First-principles data

r2SCAN run on NbPtGe(010) surface (P2₁/m, No. 11), 3.9 Å thick film finished: calculated band-gap energy = 0.0 eV [expt.: bulk NbPtGe (Pnma): band gap 0 eV (metallic, no gap)]
HSE06 run on La₂ScAg (P4mm, No. 99), neutral Ag(Sc) center, 32-site supercell finished: N(E) within ~0.4 eV of EF = 1.036 states/eV per atom
HISS run on ordered AlP₀.₅As₀.₅(110) surface (I-42d, No. 122), 9.8 Å thick film finished: calculated band-gap energy = 1.9 eV
LDA run on Ir₅Co₉ (P3m1, No. 156), Mn(Co) center (site 2 of 9), 11.1% Mn substitution (remark: doubtful) finished: N(E) within ~0.4 eV of EF = 1.284 states/eV per atom, spin polarization near the Fermi level = -3.67 %, total magnetic moment per cell = 6.818 Bohr magnetons, largest local magnetic moment (spin contribution) = 1.679 Bohr magnetons
PBEsol run on NbSn₅ (Pmma, No. 51) finished: N(E) within ~0.4 eV of EF = 0.479 states/eV per atom
HISS run on BiRhBr₆ (C2, No. 5), 2D form, layer number N = 1 finished: calculated band-gap energy = 3.3 eV
PBEsol+DMFT run on Ag₂NiCr₂Se₆ (C2/m, No. 12), neutral Ni(Cr) center, 33-site supercell finished: highest long-lived on-site d-electron moment in the paramagnetic (PM) phase = 3.290 Bohr magnetons, instantaneous d-shell moment (maximum over sites) = 3.505 Bohr magnetons
vdW-DF-C09 run on Cu₅In(100) surface (Cmmm, No. 65), 7.6 Å thick film (remark: doubtful: it includes the strain energy of another functional's geometry) finished: surface energy = 1.8 J m⁻²
HISS run on BaThSb₂ (R-3m, No. 166) finished: calculated Eg (direct) = 0.873 eV
HSE06 run on Heusler Rh₂CuSn, Pt(Rh) center, site fraction 1/16 finished: N(E) within ~0.4 eV of EF = 0.245 states/eV per atom
HSE06 run on Ca10N4SeS3 (P1) finished: volume = 21 Å3/atom
r2SCAN run on ZrGaAl₂ (I4/mmm, No. 139), neutral Ga(Al) center, 36-site supercell finished: N(E) within ~0.4 eV of EF = 0.303 states/eV per atom